First-principles data

PBEsol predicts that Sc2RhZn in P4/mmm, no. 123 (remark: without LO-TO splitting) has an ω_max(Γ) of 265 1/cm.

HISS predicts that ZnHg3S4 in Amm2, no. 38 has a calculated VBM–CBM gap of 1.45 eV.

PET-OMat-S (machine-learned potential) gives KGdTe2 in R-3m (+1.6% uniaxial strain along [0001]) a lowest zone-center optical phonon frequency (negative if imaginary) of 82.10 1/cm.

optB86b-vdW gives InP in I4/m, no. 87 (at p = 2 GPa) (remark: doubtful) an electronic DOS in a window of about ±0.2 eV centered on the Fermi energy of 0.386 states/eV per atom.

PBEsol predicts that Sc2TiN in Immm (remark: without LO-TO splitting) has an ω_max(Γ) of 563 1/cm.

EAM (force field) gives TiCo2Pt in P4/mmm (-0.75% biaxial strain in the (001) plane) (remark: doubtful: it relaxed to a cell whose proportions differ from the given one's by over 8%) a volume of 13.3 Å³/atom.

HISS predicts that Ca3STe2 in P-3m1 has a calculated lowest direct bandgap of 3.607 eV.

HSE12s+SOC predicts that Hf2S in P63/mmc, no. 194 (under biaxial strain of -2.4% in the (10-10) plane) has a calculated VBM–CBM gap of 0.00 eV.

r²SCAN predicts that Mg2Cu3Bi in R-3m, no. 166 has a volume of 18.3 Å³/atom.

MACE-MPA-0 (machine-learned potential) gives Ga6N2P2SbAs in P1, no. 1 a formation energy from the elements of -0.20 eV/atom.

r²SCAN gives alpha-Ta2C in P-3m1, no. 164 a ρ(300 K) of 13.9 uOhm cm. Experimentally, Ta2C (P-3m1) has a resistivity of 49 μΩ cm (293 K).

PET-MAD-S 1.6 (machine-learned potential) predicts that TiWCu in P4/nmm, no. 129 has a volume of 14.6 Å³/atom.

PBEsol predicts that ScSb in P63/mmc, no. 194 has an electronic DOS in a window of about ±0.2 eV centered on the Fermi energy of 0.124 states/eV per atom.

optB88-vdW gives BaSbAs in P3m1, no. 156 a formation energy from the elements of -0.83 eV/atom.

SevenNet-l3i5 (machine-learned potential) predicts that Ta2MoB4 in Immm, no. 71 has a G_VRH of 105.2 GPa, a polycrystalline Young's modulus (Hill) of 279.5 GPa, a Voigt-Reuss-Hill Poisson ratio ν_VRH of 0.329, a longitudinal sound velocity v_l (polycrystalline) of 5.970 km/s, a polycrystalline shear wave velocity of 3.013 km/s and an elastic Debye temperature θ_D of 462.8 K.

PET-OMat-S (machine-learned potential) predicts that ScPt6Cu in P4/mmm, no. 123 has a lowest zone-center optical phonon frequency (negative if imaginary) of 74.40 1/cm.

PBEsol predicts that Ca3Fe2O5 in Immm has an electronic DOS in a window of about ±0.2 eV centered on the Fermi energy of 0.391 states/eV per atom and a spin polarization near the Fermi level of -66.21 %.

PBEsol gives ilmenite MgTiO3 a volume of 10.2 Å³/atom. As measured, MgTiO3 (R-3) has a volume of 10.26 Å³/atom (diffraction).

HSE06 gives LuAlO3 in P21/m, no. 11 a calculated lowest direct bandgap of 6.029 eV.

r²SCAN gives InGaAl2P4 in Amm2, no. 38 (under biaxial strain of -0.5% in the (001) plane) a d_max from Al to its first coordination shell of 2.409 angstrom and an ε_⊥ (normal to the (001) plane) of 0.492 %.

PBEsol gives In2PbI5Cl in P1, no. 1 (remark: doubtful) a mean electronic dielectric constant ε_∞ of 6.084 and a long-wavelength index of refraction (isotropic average) of 2.466.

PBEsol gives Be2Hg2Se3Te in R3m, no. 160 (remark: without LO-TO splitting) an ω_max(Γ) of 545 1/cm.

WC predicts that GaAlNAs in R3m, no. 160 has an electronic DOS in a window of about ±0.2 eV centered on the Fermi energy of 0.146 states/eV per atom.

HSE06 predicts that MgZnO2 in P4/nmm, no. 129 (under biaxial strain of -2% in the (001) plane) has a calculated lowest direct bandgap of 4.854 eV. Measurements on MgZnO2 (alloy, P63mc) find a band gap of 4.5 eV (film).